Task: estimate the DFT-PBE result for Ni7Cu6Ge2 [Fd-3m].
Answer: E_form -0.04 eV atom⁻¹

Q: What does PBE0@PBE give for a 2D sheet of Pb2SSe?
A: The computed direct gap Eg,dir is 2.303 eV.

Q: What does r2SCAN+rVV10 give for Re2AgIn [P4/mmm, No. 123] (on the lattice of Re2AgAl)?
A: The N(E) within ~0.2 eV of EF is 0.839 states/eV per atom and the ⟨vF⟩ is 4.151 10⁵ m/s.

Q: What does PET-OMAD-S (machine-learned potential) give for MgCdZn2O4 [P3m1, No. 156]?
A: The mean atomic volume is 12.8 Å^3/atom.

Task: estimate the GFN1-xTB (tight binding) result for Ga2InPAs2 [I-4m2, No. 119].
Answer: mean atomic volume 24.2 Å^3/atom

Task: estimate the DFT-PBEsol result for Y2Sc2AlN5 [Cm, No. 8] (-3.6% uniaxial strain along [100]).
Answer: distance from Al to its farthest first-shell neighbor 2.330 Å and average Poisson strain 0.980 %

Task: estimate the LAK result for CoNiGeSi [Pm] (+6.75% shear strain between [001] and [010]).
Answer: computed bandgap energy 0.00 eV

Q: What does PBE+U give for NiAl3O6 [Pc, No. 7]?
A: The magnetic moment is 0.10 μB/atom.

Q: What does DFT-PBEsol give for Re4As6S3 [R3m, No. 160] (+2% uniaxial strain along [11-20])?
A: The average Poisson strain is -0.471 %.

Task: estimate the HSE06@PBE result for LaAgO2 [R-3m, No. 166] (at 10 GPa).
Answer: computed direct gap Eg,dir 4.284 eV

Q: What does PBE0@PBE give for Li2CdSnS4 [Pmn21] (+1.2% biaxial strain in the (001) plane)?
A: The computed direct gap Eg,dir is 3.645 eV.
When unstrained Li2CdSnS4 (Pmn21) is measured, the band gap is 3.26 eV (powder, diffuse reflectance).

Task: estimate the r2SCAN+rVV10 result for NbWSe4 [P-6m2, No. 187] (-1.5% uniaxial strain along [1-100]).
Answer: average Poisson strain 0.330 %